Simulation summary

Crystal, Symmetry, experimental value, Theory, Compression modulus [GPa]
zinc metavanadate, "Pbcn, orthorhombic", "ZnV2O6 (monoclinic ambient phase, C2/m): bulk modulus = 129 GPa (300 K, high-pressure synchrotron powder XRD)", r2SCAN, 161
Heusler MgNi2Sb, -, -, r2SCAN, 128
HfZr7, "P-6m2, hexagonal", -, r2SCAN, 97
K2MnCr2S6, "C2/m, monoclinic", -, r2SCAN, 49